Within rev-vdW-DF2, Os₂N₃F₃ in C2, no. 5 is found to have a N(E) within ~0.2 eV of EF of 0.292 states/eV per atom.

Within DFT-r2SCAN, Fe₂CoPt in Cmcm, no. 63 (strained +4.5% in shear between [010] and [100]) is found to have a N(E) within ~0.2 eV of EF of 0.626 states/eV per atom, a spin polarization P close to the Fermi level of -59.38 % and a maximum local spin moment of 3.013 μB.

Within DFT (LDA), InAlPSb in R3m (+4.5% biaxial strain in the (0001) plane, other dimensions held) is found to have a N(E) within ~0.2 eV of EF of 0.055 states/eV per atom, a strain energy of 41.30 meV per atom and a direction-averaged in-plane stress σip (positive for tension) of 5.067 GPa.

Experimentally, LaFeO3 (Pnma) has an ordered moment of 4.6 μB (for Fe). LaFeO₃ (lanthanum ferrite) in Pm-3m, no. 221 was studied in DFT-PBEsol, where its N(E) within ~0.2 eV of EF equals 0.460 states/eV per atom, its spin polarization P close to the Fermi level equals -60.78 % and its maximum local spin moment equals 2.314 μB.

Pd₂Cu₂InSnBi₂ in P3m1, no. 156 (strained +1.12% in shear between [1-100] and [0001]) was studied in DFT-r2SCAN, where its N(E) within ~0.2 eV of EF equals 0.342 states/eV per atom, its strain energy equals 0.367 meV per atom and its shear stress τ equals 0.526 GPa.

RuNi in R-3m, no. 166 was studied in DFT-PBE, where its N(E) within ~0.2 eV of EF equals 1.380 states/eV per atom and its Fermi velocity averaged over the Fermi surface equals 3.578 10⁵ m/s.

Within PW91, Au₂AlSn in P-6m2, no. 187 (-1.5% strain applied along the [0001] axis) is found to have a N(E) within ~0.2 eV of EF of 0.295 states/eV per atom, a Fermi velocity averaged over the Fermi surface of 10.48 10⁵ m/s, a strain energy of 1.758 meV per atom and a uniaxial stress σ (positive in tension) of -1.783 GPa.

In experiments on unstrained CaMnSi (P4/nmm), the ordered moment is 3.27 μB (powder, for Mn, neutron diffraction). Within revPBE, CaMnSi in P4/nmm, no. 129 (-0.75% strain applied along the [001] axis) is found to have a N(E) within ~0.2 eV of EF of 0.702 states/eV per atom, a spin polarization P close to the Fermi level of -35.19 % and a maximum local spin moment of 2.477 μB.

Measurements on SrRuO3 (Pnma) find an ordered moment of 1.4 μB (for Ru, neutron powder diffraction). cubic perovskite SRO was studied in DFT-r2SCAN, where its N(E) within ~0.2 eV of EF equals 0.225 states/eV per atom, its spin polarization P close to the Fermi level equals -62.93 % and its maximum local spin moment equals 1.489 μB.

Ni₃Sn₂Bi₂ in C2/m, no. 12 ((010) in-plane biaxial strain of -3%, no out-of-plane cell relaxation) was studied in DFT (LDA), where its N(E) within ~0.2 eV of EF equals 0.398 states/eV per atom.

Sr2BiTaO6 in P4/mmm was studied in revPBE, where its N(E) within ~0.2 eV of EF equals 0.090 states/eV per atom.

InVP₂Br₂ in P-6m2, no. 187 was studied in revTPSS, where its N(E) within ~0.2 eV of EF equals 0.576 states/eV per atom.

Ti₄Cr₂CN in P-3m1, no. 164 was studied in DFT-r2SCAN, where its N(E) within ~0.2 eV of EF equals 0.484 states/eV per atom, its spin polarization P close to the Fermi level equals 8.56 % and its maximum local spin moment equals 2.700 μB.

Within DFT-PBE, GeSiCSn in Cm, no. 8 ((001) in-plane biaxial strain of +3%, no out-of-plane cell relaxation) is found to have a N(E) within ~0.2 eV of EF of 0.093 states/eV per atom, a strain energy of 19.36 meV per atom and a direction-averaged in-plane stress σip (positive for tension) of 5.218 GPa.

WRh in P4/mmm was studied in DFT-r2SCAN, where its N(E) within ~0.2 eV of EF equals 0.441 states/eV per atom and its Fermi velocity averaged over the Fermi surface equals 7.931 10⁵ m/s.

Pt2CoNiAl4 in P4/mmm was studied in DFT-PBE, where its N(E) within ~0.2 eV of EF equals 0.436 states/eV per atom.

Within DFT-PBE, CrMoN2 in P-3m1 (-1% biaxial strain in the (10-10) plane) (remark: doubtful) is found to have a N(E) within ~0.2 eV of EF of 0.673 states/eV per atom, a Fermi velocity averaged over the Fermi surface of 4.331 10⁵ m/s, a strain energy of 4.633 meV per atom and a direction-averaged in-plane stress σip (positive for tension) of -7.936 GPa.

Within PBE+D3(BJ), ZrReSe₄ in P-6m2, no. 187 (+0.8% strain applied along the [11-20] axis) is found to have a N(E) within ~0.2 eV of EF of 0.611 states/eV per atom, a strain energy of -0.034 meV per atom and a uniaxial stress σ (positive in tension) of 0.212 GPa.

AgCuAl in Imm2, no. 44 (+3% strain applied along the [001] axis) was studied in DFT-PBEsol, where its N(E) within ~0.2 eV of EF equals 0.244 states/eV per atom and its Fermi velocity averaged over the Fermi surface equals 10.91 10⁵ m/s.

Within WC, CoCu in P3m1, no. 156 (constrained to the CoAl lattice) is found to have a N(E) within ~0.2 eV of EF of 0.674 states/eV per atom, a Fermi velocity averaged over the Fermi surface of 3.982 10⁵ m/s, a spin polarization P close to the Fermi level of -48.52 % and a maximum local spin moment of 1.750 μB.

B2NP in P-3m1 was studied in GFN1-xTB (tight binding), where its N(E) within ~0.2 eV of EF equals 0.131 states/eV per atom.

Measurements on NbN (Fm-3m) find a shear modulus of 165 GPa (Voigt average of elastic constants measured by neutron scattering), a Young's modulus of 360 GPa (cubic, 298 K), a C11 of 608 GPa (295 K, neutron scattering), a C12 of 134 GPa (295 K, neutron scattering) and a C44 of 117 GPa (295 K, neutron scattering). NbN (niobium nitride) in Fm-3m, no. 225 was studied in RPBE, where its N(E) within ~0.2 eV of EF equals 0.512 states/eV per atom, its GH equals 117.2 GPa, its modulus of elasticity (Hill average) equals 310.5 GPa, its elastic modulus C11 equals 607.7 GPa, its elastic modulus C12 equals 138.5 GPa and its elastic modulus C44 equals 70.71 GPa.

WPtS₄ in P2/m, no. 10 (under 0.5 GPa pressure) was studied in DFT-r2SCAN, where its N(E) within ~0.2 eV of EF equals 0.426 states/eV per atom.

PtGa₄ in Ccce, no. 68 was studied in DFT-PBEsol, where its N(E) within ~0.2 eV of EF equals 0.342 states/eV per atom.

Ta2AsP in Imm2 (+0.8% biaxial strain in the (100) plane) was studied in DFT-PBEsol (remark: doubtful: the k-mesh, or the interpolation on it, may be too coarse), where its N(E) within ~0.2 eV of EF equals 0.138 states/eV per atom.

WSi2 in Fm-3m was studied in LAK, where its N(E) within ~0.2 eV of EF equals 0.688 states/eV per atom.

Cr₃GaP in Pm-3m, no. 221 was studied in SCAN, where its N(E) within ~0.2 eV of EF equals 0.671 states/eV per atom, its spin polarization P close to the Fermi level equals 44.58 % and its maximum local spin moment equals 2.876 μB.

TiMo in Pm-3m, no. 221 was studied in DFT (LDA), where its N(E) within ~0.2 eV of EF equals 1.741 states/eV per atom and its Fermi velocity averaged over the Fermi surface equals 4.167 10⁵ m/s.

InSbS4 in Cmmm (at 4 GPa) was studied in optB88-vdW (remark: doubtful), where its N(E) within ~0.2 eV of EF equals 0.173 states/eV per atom.

HfTa₂C₃ in P-3m1, no. 164 was studied in DFT-PBE, where its N(E) within ~0.2 eV of EF equals 0.269 states/eV per atom, its unscreened plasma energy averaged over polarisation directions equals 6.047 eV, its intraband plasma energy for polarisation parallel to the basal plane equals 6.141 eV, its c-axis unscreened plasma energy equals 5.852 eV, its ρ × λ (directional average) equals 10.85 10⁻¹⁶ Ω m² and its ρ0λ within the basal plane equals 10.52 10⁻¹⁶ Ω m².

Experiment gives Co (P63/mmc) an ordered moment of 1.72 μB (for Co, 0 K, neutron diffraction). Within DFT-PBEsol, hcp Co in P63/mmc is found to have a N(E) within ~0.2 eV of EF of 0.855 states/eV per atom, a spin polarization P close to the Fermi level of -62.26 % and a maximum local spin moment of 1.580 μB.

cubic vanadium carbide was studied in optB86b-vdW, where its N(E) within ~0.2 eV of EF equals 0.574 states/eV per atom and its Fermi velocity averaged over the Fermi surface equals 4.594 10⁵ m/s.